Computed values

compound	space group	case	functional	theoretical E_gap [eV]	experimental value
HgIn intermetallic	#166	-2.25% equibiaxial strain in (0001), other strain components zero	PBE	0.00	unstrained HgIn (R-3m): band gap 0 eV (a metal, no gap)
Bi2YO4Cl	#123	uniaxial ε_[001] = +2.25%, ε_⊥ = 0	revTPSS	1.47	unstrained Bi2YO4Cl (P4/mmm): band gap 2.5 eV (powder, diffuse reflectance)
tetragonal InTe	#140	uniaxial ε_[110] = -2.25%, ε_⊥ = 0	PBE	0.00	unstrained InTe (tetragonal TlSe-type, I4/mcm): band gap 0.4 eV (77 K, scanning tunnelling spectroscopy)
MgHg3Zn2O6	P3m1	-	HSE06	0.00	-
ZrMo2N3 (zirconium molybdenum nitride)	#182	-1.2% biaxial strain parallel to (11-20)	r2SCAN	0.00	-
GaTlSeTe	#127	-	WC	0.49	-
Sr2ZrTiO6 (strontium zirconium titanium oxide)	#87	-	HSE06	4.13	-
Pt4AgCuIn2	P4/mmm	-3% uniaxial strain along [110]	PBEsol	0.00	-
wurtzite LiF	P63mc	+1% biaxial strain in the (11-20) plane	PBE0@PBE	10.61	unstrained LiF (NaCl structure, Fm-3m): band gap 13.6 eV
Ca2ZrSnO6	Fm-3m	-	HSE06@PBE	5.44	-
W2CuPt intermetallic	#25	at the lattice parameters of W2IrPt	LDA	0.00	-
Ba2CaB2O6	C2/m	-1% biaxial strain in the (001) plane	PBEsol	4.12	-